Calculated properties

When GaAg2BO4 (#82) ((001) plane strained biaxially by +1.5%, remaining dimensions unchanged) is calculated with GGA-PBEsol, the frequency of the lowest Γ-point optical mode (negative values denote imaginary frequencies) is 58.35 cm^-1.
We ran B1WC on CdCaAsH (#186) (uniaxial strain ∥ [11-20]: +1.5%) and found that its theoretical E_gap is 1.90 eV.
We ran r²SCAN on SnCaNa2STe3 (#8) (+3% isotropic strain within the (100) plane) and found that its theoretical minimum direct energy gap is 1.354 eV.
When Sn3N4 (R-3m) is calculated with r²SCAN, the frequency of the lowest Γ-point optical mode (negative values denote imaginary frequencies) is -81.14 cm^-1.
When Ga2NSb (#26) (at p = 6 GPa) is calculated with HSEsol+SOC, the volume per atom is 17.2 Å³/atom.
When F (#69) (at p = 2 GPa) is calculated with HSE06+D3(BJ), the volume per atom is 13.7 Å³/atom.
When Cu3Ti2Ca (#123) is calculated with SevenNet-0 (machine-learned potential), the bulk modulus B0 is 84 GPa.
We ran rev-vdW-DF2 on HgAg2SiS2Se2 (#5) and found that its hole eff. mass (directional harmonic avg.) is 1.004 m_0.
When HfTiPd2W2 (Imm2) (+2.25% uniaxial strain along [010]) is calculated with HSE12s, the theoretical E_gap is 0.00 eV.
We ran r2SCAN+rVV10 on MoZn2Al (P4/mmm) (+3% shear strain between [100] and [001]) and found that its electronic DOS in a window of about ±0.2 eV centered on the Fermi energy is 0.546 states/eV per atom, its average electron speed at the Fermi level is 3.816 10⁵ m/s, its E_strain is 4.545 meV/atom and its shear stress τ is 3.400 GPa.
We ran HSE on ZrZn6O8 (#225) (remark: doubtful: it includes the strain energy of another functional's geometry) and found that its E_form is -1.72 eV/atom.
We ran r2SCAN+rVV10 on Zn2Cd3MgSe6 (#1) and found that its hole eff. mass (directional harmonic avg.) is 0.298 m_0 and its mixing energy relative to Mg2ZnSe3 and Cd2ZnSe3 in the Cc structure is 0.847 meV/atom.
When PtTe (R-3m) (-2.4% uniaxial strain along [1-100]) is calculated with rVV10, the volume per atom is 24.3 Å³/atom. Experiment gives unstrained PtTe (R-3m) a volume of 22.65 Å³/atom (diffraction).
We ran r²SCAN on Al2B6N5P3 (P3m1) and found that its E_form is -0.62 eV/atom.
We ran GGA-PBEsol on GeSe2 (#92) and found that its volume per atom is 26.2 Å³/atom.
We ran DD-r2SCANH on BeCN2 (#119) (+3% isotropic strain within the (001) plane) and found that its theoretical minimum direct energy gap is 6.668 eV.